* K3NaMo2O8 in C2/c, No. 15: r2SCAN meta-GGA cell volume per atom 17 Å³/atom [experiment: volume 17.14 Å³/atom (290 K, diffraction)]
* rock salt YP: r2SCAN+rVV10 cell volume per atom 23 Å³/atom [experiment: volume 22.69 Å³/atom (diffraction)]
* SrLaRh2Si2 in P4/nmm, No. 129: r2SCAN+rVV10 cell volume per atom 23 Å³/atom
* RaSrSbH in P4/nmm, No. 129: r2SCAN+rVV10 cell volume per atom 31 Å³/atom
* SmRh6Ge4 in P-6m2, No. 187: r2SCAN meta-GGA cell volume per atom 15 Å³/atom
* rock salt LaN in Fm-3m, No. 225: r2SCAN meta-GGA cell volume per atom 19 Å³/atom [experiment: volume 18.30 Å³/atom (diffraction)]
* BiGaO3 in Pcca, No. 54: r2SCAN meta-GGA cell volume per atom 14 Å³/atom
* LaMn2Si2 in I4/mmm, No. 139: r2SCAN meta-GGA cell volume per atom 18 Å³/atom [experiment: volume 17.96 Å³/atom (diffraction)]